Simulation summary

Ti2PtPdCu2Al2 (space group P-4m2); LDA; computed VBM–CBM gap: 0.00 eV
Nb2AuC (space group R-3m); LDA; computed VBM–CBM gap: 0.00 eV
WAlS4 (space group Cmmm); vdW-DF3-opt2; volume per atom: 18.9 Å³/atom
Ga7Sb5As2 (space group R3m), at 4 GPa; PBEsol; volume per atom: 25.2 Å³/atom
ScZrAl (space group I4mm); r2SCAN; bulk elastic modulus: 88 GPa
NbRuIr2 (space group P4/mmm); TM; formation energy: -0.50 eV/atom
Hf2TiRu3Fe3Pb3 (space group Imm2); r2SCAN; wavenumber of the lowest-lying optical phonon at the Brillouin zone centre (negative if imaginary): 87.99 cm^-1
Cs4Sn4Br5Cl7 (space group Pm); PBEsol (remark: doubtful: the cell and its end members may not have kept one structure); enthalpy of mixing ΔH_mix from the Pnma end members CsSnBr3 and CsSnCl3: 5.644 meV per atom
BaSr3SSe3 (space group Pmmm); PBEsol; bulk elastic modulus: 46 GPa
Mg7In (space group Fm-3m); PBEsol; electronic DOS in a window of about ±0.2 eV centered on the Fermi energy: 0.426 states/eV per atom; G_VRH: 22.33 GPa; E_Hill: 56.33 GPa; elastic stiffness coefficient c11: 60.98 GPa; elastic stiffness coefficient c12: 28.56 GPa; elastic stiffness coefficient c44: 27.66 GPa
AlGaN2 (space group R3m), (0001) biaxial strain, ε = -0.8%; r2SCAN; relative change in the (0001) interplanar spacing: 0.314 %
Mo2Si (space group P-62m); PBEsol; electronic DOS in a window of about ±0.2 eV centered on the Fermi energy: 0.603 states/eV per atom
LiO (space group P4_2/mnm), +1.6% [100] uniaxial strain, lateral dimensions fixed; rSCAN; computed VBM–CBM gap: 3.97 eV; vs experiment: unstrained LiO (P63/mmc): optical gap 3.0 eV (powder, 295 K, UV/Vis diffuse reflectance)
HfZr2Pt3Ni3Zn3 (space group Imm2); r2SCAN; D_calc: 11.97 g/cc; ⟨dNN⟩: 2.691 angstrom; cell parameter a: 4.411 angstrom; cell length b: 13.25 angstrom; unit cell dimension c: 6.257 angstrom; average bond length from Hf to its 8 closest atoms: 2.686 angstrom
PdNi2Ge4 (space group R-3m), (0001) biaxial strain, ε = +1.5%; GAM; volume per atom: 16.3 Å³/atom
chalcopyrite CuGaS2 (space group I-42d); r2SCAN; formation energy: -0.73 eV/atom
NbGa3 (space group I4/mmm); PBEsol (remark: without LO-TO splitting); ω_max(Γ): 250 cm^-1
ZnCuSi (space group F-43m); r2SCAN+D3(BJ); volume per atom: 14.7 Å³/atom
ZrAuZnSn (space group Pmmm); PET-OMat-S (machine-learned potential); wavenumber of the lowest-lying optical phonon at the Brillouin zone centre (negative if imaginary): 36.48 cm^-1
Cs2TlVSe4 (space group I-42m), at 1 GPa; r2SCAN; wavenumber of the lowest-lying optical phonon at the Brillouin zone centre (negative if imaginary): 32.20 cm^-1; one-third of the trace of the high-frequency dielectric tensor: 5.454; directionally averaged long-wavelength refractive index: 2.335
tetragonal zircon BiVO4; r2SCAN; formation energy: -2.15 eV/atom
YAgGa2Al (space group I-4m2); LDA; electronic DOS in a window of about ±0.2 eV centered on the Fermi energy: 0.201 states/eV per atom
TiVMoSnS8 (space group P2/m); r2SCAN+rVV10; electronic DOS in a window of about ±0.4 eV centered on the Fermi energy: 0.400 states/eV per atom; near-EF spin polarization: 66.10 %; maximum site-projected spin moment: 1.324 Bohr magnetons
TaIrSi (space group F-43m); RPA@r2SCAN; formation energy: -0.71 eV/atom